At the GGA-PBEsol level, NaCdHBr2 (Pmmm) (on the lattice of NaZnHBr2) shows a theoretical band gap of 1.49 eV.
At the WC level, Hf2TiMoSi4 (Pm) (-2% biaxial strain in the (001) plane) shows a theoretical band gap of 0.00 eV.
According to r2SCAN meta-GGA, AuAg₂Bi₂ (Cmce) (+2.4% equibiaxial strain in (100)) has a theoretical band gap of 0.00 eV.
According to GGA-PBE, Nb₂CN (R3̄m) (+1% equibiaxial strain in (101̄0)) has a theoretical band gap of 0.00 eV.
According to HSE03, an ultrathin sheet of HfZrS₂Se₂ (in-plane εxx = εyy = -1%) has a theoretical band gap of 1.04 eV.
At the HSE06@PBE level, Hf₂PbSiO₈ (I4̄m2) shows a theoretical band gap of 3.57 eV.
According to GGA-PBEsol, NaMgP (P6₃mc) (+0.75% equibiaxial strain in (0001)) has a theoretical band gap of 0.84 eV.
According to LDA+U, rock-salt ZnO (Fm-3m) has a theoretical band gap of 0.90 eV. In experiments on ZnO (wurtzite, P63mc), the band gap is 3.37 eV.
At the DFT-LDA level, Pb2SeTe (Pmc21) shows a theoretical band gap of 0.34 eV. Measurements on PbSe0.5Te0.5 (alloy, Fm-3m) find a band gap of 0.3 eV (300 K, optical gap).
At the AM05 level, 3C-aluminum nitride shows a theoretical band gap of 3.17 eV. In experiments on it, the band gap is 5.34 eV (zincblende).
At the HSE06 hybrid DFT level, KLiTe2 (P63/mmc) shows a theoretical band gap of 0.75 eV.
According to GGA-PBE, HfNbSiGeO₈ (I4̄m2) has a theoretical band gap of 0.00 eV.
According to DFT-LDA, Hg2P3Cl (C2/c) (-0.8% uniaxial strain along [100]) has a theoretical band gap of 1.00 eV.
At the PBE0@PBE level, HfSnO4 (Cmmm) (+2% uniaxial strain along [010], other dimensions held) shows a theoretical band gap of 4.81 eV.
According to PW91, Pt3Cu2Hg3 (P4mm) (+1% biaxial strain in the (001) plane) has a theoretical band gap of 0.00 eV.
According to LDA (VWN), TaMo₂N₃ (P6₃/mmc) has a theoretical band gap of 0.00 eV.